Na3O12Sc2V3 (Ia-3d, no. 230)
functional: r²SCAN
average volume per atom: 12.4 Å^3/atom

hexagonal Li2O2 (10-10) surface
functional: r²SCAN
ionization potential: 3.64 eV

GeO16Sn3W4 (R3, no. 146)
functional: HSE06
magnetic moment per atom: 0.00 Bohr magnetons per atom

MgMnO3 (R3c, no. 161)
functional: HSE06
magnetic moment per atom: 0.60 Bohr magnetons per atom

hcp Cd, without spin polarization
functional: r²SCAN
average volume per atom: 22.1 Å^3/atom
experimental value: Cd (P63/mmc): volume 21.59 Å³/atom (diffraction)

Hg4MgS4Se (I-4, no. 82)
functional: QSGW
E_g^dir (QSGW): 1.50 eV

Ga2HfSe4 (01-16) surface (P3m1, no. 156)
functional: r²SCAN
remark: may be polar
surface energy σ: 0.49 J/m^2

HfNbS3 (C2/m, no. 12)
functional: r²SCAN
magnetic moment per atom: 0.00 Bohr magnetons per atom

AmCsS3Zn (Cmcm, no. 63)
functional: HSE06
calculated direct band gap: 2.02 eV

K2CoCr4O14·2H2O (P-1, no. 2)
functional: r2SCAN+U
bulk modulus B: 27 GPa

AgRh5Sn2 (I41/amd, no. 141)
functional: r²SCAN
mass per unit volume: 11.48 g/cm3
atomization energy per atom: 4.81 eV per atom
N(E_F): 0.593 per eV per atom

HgMg30Se31Zn (Cm, no. 8)
functional: r2SCAN+rVV10
average volume per atom: 20.5 Å^3/atom

AgCl2Na (R-3m, no. 166)
functional: HSE06
calculated direct band gap: 4.24 eV
calculated band gap with SOC: 4.08 eV

Sc3B2C3 (Cmmm)
functional: r²SCAN
E_f: -0.53 eV per atom

PbPtTl (P4/nmm, no. 129)
functional: r2SCAN+rVV10
E_f: -0.17 eV per atom

NiRuW2 (Pmmn, no. 59)
functional: revTPSS
mass per unit volume: 15.98 g/cm3
N(E_F): 0.66 per eV per atom

AcBi12O36Sc11 (P1, no. 1)
functional: r²SCAN
average volume per atom: 14.0 Å^3/atom

LaBi3O9 (P-31m)
functional: r2SCAN+rVV10
average volume per atom: 15.4 Å^3/atom

NbNi2Sn (Fm-3m, no. 225)
functional: r²SCAN
mass per unit volume: 9.40 g/cm3
formation energy ΔE_cp relative to the most competing phases: 88 meV/atom
atomization energy per atom: 4.95 eV per atom
N(E_F): 0.51 per eV per atom
experimental value: density 9.34 g/cm³ (AlCu2Mn type, powder, X-ray density)

Al7C7LaNaY (0001) surface (P3m1, no. 156)
functional: r²SCAN
surface energy σ: 0.71 J/m^2

Au3C2TaTi2 (0001) surface (R-3m, no. 166), slab: large
functional: BEEF-vdW, on RPBE's structures
BEEF-vdW hydrogen adsorption energy E_ads: 0.29 eV
OH adsorption energy (BEEF-vdW): 0.61 eV
BEEF-vdW adsorption energy difference E_ads(H) − E_ads(OH): -0.32 eV

AuCo15Ga16 (Fm-3m, no. 225)
functional: r²SCAN
shear elastic modulus: 77 GPa
Young's modulus (Y): 203 GPa

Al2Ge3Se2 (R-3m)
functional: r2SCAN+rVV10
E_f: -0.49 eV per atom

Ga16PbY7 (11-22) surface (P6/mmm, no. 191)
functional: r²SCAN
workfunction: 4.05 eV